Calculated properties

DFT-PBEsol run on BeGePAs (I212121), Si_P defect, 1 in 16 finished: theoretical widest gap near the Fermi level = 0.438 eV, theoretical gap between filled and empty levels = 0.000 eV
DFT-HSE06 run on Ta2NbWC4 (P4mm) finished: density of states within about 0.2 eV of the Fermi level = 0.293 states/eV per atom
r2SCAN+SOC run on Cu2HgGeSe2Te2 (C2), In_Hg defect, 1 in 4 (remark: doubtful: it includes the strain energy of another functional's geometry) finished: substitution energy = -0.1 eV
r2SCAN+rVV10 run on In2NP (Cm), neutral Vac_P defect (site 2 of 3), 36-atom cell finished: theoretical gap between filled and empty levels = 0.000 eV
HSEsol run on V4InGaC2 (P-6m2) finished: theoretical band gap = 0.0 eV
DFT-r2SCAN run on Ba4PBiO (I4mm) finished: lattice constant a = 5.178 Å, lattice constant c = 18.38 Å
DFT-PBEsol run on MgZn2S2Se (Imm2), Sb_Mg defect, 1 in 9 finished: net spin moment of the cell = 1 μB, largest spin moment on one atom = 0.249 μB
DFT-HSE06 run on CdHg3Zn2Te6 (Pm), neutral Hg interstitial, 24-atom cell (remark: doubtful: the run may have ended in a false, metastable or unconverged electronic or spin state) finished: theoretical gap between filled and empty levels = 0.000 eV
PBEsol0 run on stannite Cu2HgSnSe4 (I-42m) finished: theoretical widest gap near the Fermi level = 0.794 eV, theoretical gap between filled and empty levels = 0.794 eV [experiment: band gap 0.17 eV (tetragonal)]
DFT-r2SCAN run on Nb2CrMn (Fm-3m), (110) surface, 8.6 Å film finished: work function = 4.4 eV
DFT-HSE06 run on MgAlInSnO6 (R3) finished: theoretical band gap = 4.4 eV
DFT-r2SCAN run on Hf5PtZn4 (P4/mmm), Hg substituting for Zn (next to 8 Hf, 1 Pt and 5 Zn), 1 in 16 finished: density of states within about 0.4 eV of the Fermi level = 0.538 states/eV per atom
DFT-PBEsol run on zircon-type gadolinium chromate(V), (110) surface, 10.1 Å film (remark: doubtful: the average over energy may be far from the value at the Fermi level itself, and can even change the other way) finished: density of states within about 0.2 eV of the Fermi level = 0.599 states/eV per atom
DFT-r2SCAN run on Cs2MoBr6 (Fm-3m), neutral Vac_Br defect, 36-atom cell, from the pure elements finished: formation energy = 1.3 eV
DFT (LDA) run on WMo4S4Se6 (Cm) finished: theoretical band gap = 0.9 eV
DFT-HSE06 run on NiGa4Al (I4/mcm), In_Ga defect, 1 in 16 (remark: doubtful: it includes the strain energy of another functional's geometry) finished: substitution energy = 0.4 eV
DFT-PBEsol run on Ni2Mo3O8 (P63mc), Au_Ni defect (6-fold site), 1 in 4 (remark: doubtful: the moment doesn't fit the electron count, so bands are partly filled on this k-mesh) finished: net spin moment of the cell = 5.829 μB, largest spin moment on one atom = 1.477 μB
MACE-MPA-0 (machine-learned potential) run on ordered Hf0.2Zr0.8Zn (P4/mmm) finished: elastic constant C44 = 80.08 GPa, Poisson's ratio (Hill average) = 0.302, longitudinal speed of sound in a polycrystal = 4.653 km/s, transverse speed of sound in a polycrystal = 2.479 km/s, elastic Debye temperature = 312.2 K
DFT-PBEsol run on LiFeSn2O6 (C2/c), (001) surface, 11.0 Å film (remark: not the ground state) finished: electron affinity = 5.9 eV
DFT (LDA) run on K2PtAs2 (Cmcm), (100) surface, 12.6 Å film finished: electron affinity = 2.0 eV
GAM run on Ir3PtGe4 (Pm), Ru_Ir defect (site 1 of 3), 1 in 12 finished: substitution energy = 0.3 eV
SCAN run on SrSnTeO6 (P312), (11-20) surface, 10.7 Å film finished: ionization potential = 7.1 eV
r2SCAN+D3(BJ) run on WVS4 (Pmma) finished: formation energy = -1.0 eV/atom
HISS run on Ta4B7P (Pmm2), middle pair finished: density of states within about 0.4 eV of the Fermi level = 0.286 states/eV per atom
HISS run on KTiPSe5 (C2/m), (110) surface, 13.5 Å film finished: theoretical band gap = 2.2 eV
DFT (LDA) run on B20 PdAl, Zn_Al defect, 1 in 16 finished: density of states within about 0.4 eV of the Fermi level = 0.303 states/eV per atom
PET-OMat-S (machine-learned potential) run on Ge2Sb2SeTe4 (Cm), (010) surface, 11.8 Å film finished: surface energy = 0.0 J/m2
HSEsol run on Ni10PbSiAs2 (I4/mmm) finished: density of states within about 0.4 eV of the Fermi level = 0.382 states/eV per atom
HSEsol run on Np2Ni2In (P4/mbm), (100) surface, 3.5 Å film (remark: not the ground state; doubtful: it includes the strain energy of another functional's geometry) finished: surface energy = 1.2 J/m2
DFT-HSE06 run on RbAuI4O12 (P1), neutral Vac_O defect (site 6 of 6), 36-atom cell finished: theoretical widest gap near the Fermi level = 2.363 eV, theoretical gap between filled and empty levels = 2.363 eV [experiment: undoped RbAuI4O12 (C2): band gap 2.5 eV]
DFT-HSE06 run on In3AlPAs3 (Pmm2) finished: theoretical widest gap near the Fermi level = 1.034 eV, theoretical gap between filled and empty levels = 1.034 eV
DFT-PBEsol run on chalcopyrite CuAlSe2 (I-42d), B substituting for Al, 1 in 8 finished: substitution energy = 2.2 eV